DFT results

When Bi2CrNiO6 in C2/c, #15 is calculated with PBE+U, the volume per atom is 12.3 A^3/atom.

When Cr3Si-type Nb3Sb (uniaxial [001] strain of -0.8%) is calculated with PBE, the strain energy is 1.096 meV/atom and the uniaxial stress (tension positive) is -2.244 GPa.

We ran rSCAN on a 2D sheet of ZrTe2 and found that its average DOS within approximately ±0.2 eV of the Fermi level is 0.288 states/eV per atom.

When Na2PtH4 in I4/mmm, #139 is calculated with HSE06@PBE, the calculated smallest direct gap is 3.211 eV.

When Hf4Nb2CN5 in P-3m1, #164 is calculated with PBEsol, the average DOS within approximately ±0.4 eV of the Fermi level is 0.242 states/eV per atom.

We ran r2SCAN+rVV10 on W2MoSi6 in C222, #21 (+2.4% (001) biaxial strain) and found that its calculated bandgap energy is 0.00 eV.

We ran PBE on GaAl5P6 in Cm, #8 and found that its formation energy is -0.59 eV atom⁻¹.

When GeSc2TiO6 in R3, #146 (+2% (0001) biaxial strain) is calculated with LDA, the volume per atom is 11.5 A^3/atom.

We ran PBE on HfTa2Mn2Ga6 in Pmmn, #59 and found that its total magnetic moment per atom is 0.38 μ_B/atom.

We ran PBEsol on Rh2O3(II)-type Ga2O3 and found that its calculated smallest direct gap is 2.166 eV. When Ga2O3 (β, C2/m) is measured, the smallest direct gap is 4.9 eV (ARPES).

When NaGa3Al in P6/mmm is calculated with r2SCAN, the formation energy is -0.03 eV atom⁻¹.

When PbAl2ZrO6 in R32 is calculated with SevenNet-l3i5 (machine-learned potential), the lowest optical-branch frequency at the BZ center (negative for an imaginary mode) is -227.9 cm^-1.

We ran SevenNet-0 (machine-learned potential) on Ba2PbSn3O9 in P4/mmm, #123 and found that its volume per atom is 14.5 A^3/atom.

When Sn3Ge2Pb in Imm2, #44 is calculated with PET-OMat-S (machine-learned potential), the incompressibility is 37 GPa.

We ran vdW-DF-cx on W2Zr2S3Se5 in P3m1, #156 and found that its average DOS within approximately ±0.4 eV of the Fermi level is 0.203 states/eV per atom.

We ran HSEsol on ZrSiO4 in P-421m, #113 and found that its calculated bandgap energy is 4.31 eV. As measured, ZrSiO4 (I41/amd) has a band gap of 7.1 eV (estimate from synchrotron-excited luminescence spectra).

We ran LAK on In4P2AsSb in R3m, #160 (+0.8% (0001) biaxial strain) and found that its calculated bandgap energy is 0.00 eV.

When Ag5NS4Cl2 in Amm2 is calculated with PBEsol, the harmonic mean of the directional hole effective masses is 0.784 m0, the shear modulus (VRH average) is 13.94 GPa, the E_VRH is 38.96 GPa, the Hill-averaged Poisson ratio is 0.398 and the longitudinal wave velocity of the polycrystalline aggregate is 3.867 km/s.

We ran LDA on SnGeTe2 in R-3m, #166 (-0.8% (0001) biaxial strain) and found that its volume per atom is 27.7 A^3/atom.

We ran PBEsol on LiTi8O13 in R-3, #148 and found that its unit-cell parameter a is 7.673 angstrom, its unit cell dimension c is 13.88 angstrom, its mass density is 4.207 g/cm^3, its average nearest-neighbor distance ⟨d_NN⟩ is 1.976 angstrom, its shortest Li–neighbor distance in the first coordination shell is 2.743 angstrom and its longest Li–neighbour distance in the first coordination sphere is 3.453 angstrom.

We ran MACE-MPA-0 (machine-learned potential) on double perovskite Ba2CoWO6 and found that its shear modulus (VRH average) is 33.25 GPa, its E_VRH is 91.09 GPa, its C11 is 132.2 GPa, its C12 is 108.6 GPa, its C44 is 64.45 GPa and its Hill-averaged Poisson ratio is 0.370.

We ran HSE06 on CrPS3 in C2/m, #12 and found that its total magnetic moment per atom is 0.58 μ_B/atom.

We ran PBE on ScAlN2 in P3m1, #156 (+3% (0001) biaxial strain) (remark: without LO-TO splitting) and found that its top zone-centre optical mode is 622 cm^-1.

We ran PBE on AlN (+2% [0001] uniaxial strain, lateral dimensions fixed) and found that its electron effective mass is 0.29 m0.